According to r²SCAN, a neutral vacant Co site in orthorhombic Mo$_4$CoIr$_3$ intermetallic (Pmm2) (Co-rich conditions) has a formation enthalpy of 2.2 eV.
According to r2SCAN+D4, YbGe2As2 (R-3m) has a modulus of elasticity in shear of 39 GPa and an E-modulus of 94 GPa.
At the r²SCAN level, monoclinic Zn$_{24}$Se$_6$S$_{17}$ (Pm) shows a net spin moment of 0.0 μ_B/atom.
At the r²SCAN level, MnCu5Sn2 (Amm2) shows a ρ of 8.72 g/cm^3, an energy relative to the most stable decomposition products of 57 meV/atom, an E$_{coh}$ of 3.63 eV atom⁻¹ and a density of states at the Fermi level of 0.28 per eV per atom.
According to r²SCAN, orthorhombic ruthenium oxide (RuO$_2$) (Pbcn) has a modulus of elasticity in shear of 99 GPa and an E-modulus of 262 GPa.
According to r²SCAN, monoclinic MoO$_2$ has a modulus of elasticity in shear of 113 GPa and an E-modulus of 293 GPa.
According to the study of adsorption in BEEF-vdW (on RPBE's structures), the (3 1 $\bar{1}$) facet of monoclinic ordered Zr$_{0.75}$Ti$_{0.25}$C (C2/m) has a σ$_{BEEF}$-vdW(ΔE$_{ads}$(H)) of 0.11 eV, a σ$_{BEEF}$-vdW(ΔE$_{ads}$(N)) of 0.19 eV and a BEEF-vdW ensemble standard deviation of E$_{ads}$(H) − E$_{ads}$(N) of 0.13 eV.
At the r2SCAN+rVV10 level, fcc La (Fm$\bar{3}$m) shows a bulk modulus of 24 GPa. When it is measured, the bulk modulus is 23.1 GPa (fcc).
According to DD-RSH-CAM with spin-orbit coupling, monoclinic gallium aluminum oxide (Ga$_2$Al$_4$O$_9$) (C2/m) has a computed band gap of 7.4 eV.
According to r²SCAN, orthorhombic hafnium tungsten boride (HfW$_2$B$_3$) (Cmcm) has an E$_f$ of -0.6 eV atom⁻¹.
According to r²SCAN, orthorhombic lithium tantalum nitride (Li$_4$TaN$_3$) (Ibca) has a volume of 10 Å3/atom. Measurements on Li4TaN3 (Ibca) find a volume of 10.57 Å³/atom (diffraction).
According to r²SCAN, hexagonal tungsten molybdenum nitride (W$_3$Mo$_2$N$_6$) (P6$_3$/mcm) has a bulk modulus of 318 GPa.
According to r²SCAN, triclinic yttrium molybdenum oxide (YMo$_3$O$_6$) (P$\bar{1}$) has a modulus of elasticity in shear of 92 GPa and an E-modulus of 233 GPa.
According to r²SCAN, monoclinic KNaBiCu$_4$O$_8$ (Pc) has a volume of 13 Å3/atom.
According to r²SCAN, tetragonal Sr$_2$ThIr$_8$PbGe$_6$Si$_2$ (P4mm) has a volume of 18 Å3/atom.
At the r²SCAN level, tetragonal barium titanium technetium germanide (BaTi$_{10}$Tc$_8$Ge$_2$) (P4/mmm) shows a net spin moment of 0.0 μ_B/atom.
According to HSEsol, triclinic Tl$_2$GeO$_3$ (P$\bar{1}$) has a volume of 19 Å3/atom.
At the rev-vdW-DF2 level, orthorhombic indium rhodium sulfide (In$_3$RhS$_6$) (Fdd2) shows a net spin moment of 0.0 μ_B/atom.
According to r2SCAN+rVV10, with faces that a learned potential relaxed and DFT didn't, orthorhombic BaHf$_2$SnSe$_2$S$_4$ (Pmn2$_1$) has an energy of formation of a 5 nm nanocrystal based on surface slabs optimised with an ML potential instead of DFT of -1.533 eV atom⁻¹.
At the HSE level, monoclinic strontium yttrium telluride (SrY$_2$Te$_4$) (P2/m) shows a computed minimum vertical gap between the valence and conduction bands of 1.33 eV and a computed E$_g$ (with SOC) of 1.04 eV.
At the r2SCAN+rVV10 level, orthorhombic AgMg$_2$ZnGaTe$_5$ (C222$_1$) shows a volume of 31 Å3/atom.
At the r²SCAN level, Ba2TaNbC2N2 (Pmma) shows a ρ of 7.12 g/cm^3, an energy relative to the most stable decomposition products of 46 meV/atom, an E$_{coh}$ of 6.27 eV atom⁻¹ and a density of states at the Fermi level of 0.08 per eV per atom.
According to r²SCAN, cubic Dy$_5$Lu$_3$Os$_2$Al$_2$ intermetallic (F$\bar{4}$3m) has an average vacancy-set energy of 1.68 eV.
At the r²SCAN level, cubic FeRh$_2$Cu intermetallic (Fm$\bar{3}$m) shows a maximum local magnetic moment of 3.36 Bohr magnetons, a spontaneous magnetization of 0.00 T, an abs((N_↑ − N_↓)/(N_↑ + N_↓)) at E$_F$ of 0.00 % and an energy gain of the FM state over the most stable alternative spin configuration of -6 meV per magnetic atom.